According to r2SCAN, cubic perovskite TaSrO3 has a mass density of 8.02 g/cm³, an E_hull (compound itself excluded from the hull) of 74 meV/atom, an energy of cohesion of 6.78 eV atom⁻¹ and a Fermi-level density of states of 0.22 per eV per atom. According to r2SCAN+rVV10, the (001) surface of K2CuCl5 [Pnma] has a specific surface energy of 0.31 J/m2. According to HSE06, NdBrF2 [No. 166] (remark: 4f levels left out) has a computed direct band gap of 6.24 eV. According to r2SCAN, Ho2Ru3Ga9 [Cmcm] has a formation enthalpy of -0.58 eV atom⁻¹. According to HSE06, Ag2SrGeS4 [No. 23] has a net magnetic moment μ of 0.00 μ_B/atom. According to HSE06, GeSbSe [No. 12] has a computed direct band gap of 1.15 eV and a computed SOC-corrected band gap of 0.58 eV. At the r2SCAN+U level, Cu32Cd15PdO64 [P1] shows a cell volume per atom of 10.6 Å³/atom. According to optB86b-vdW, lead polonide (PbPo) [No. 225] has a cell volume per atom of 36.5 Å³/atom. Experiment gives it a volume of 35.77 Å³/atom (diffraction).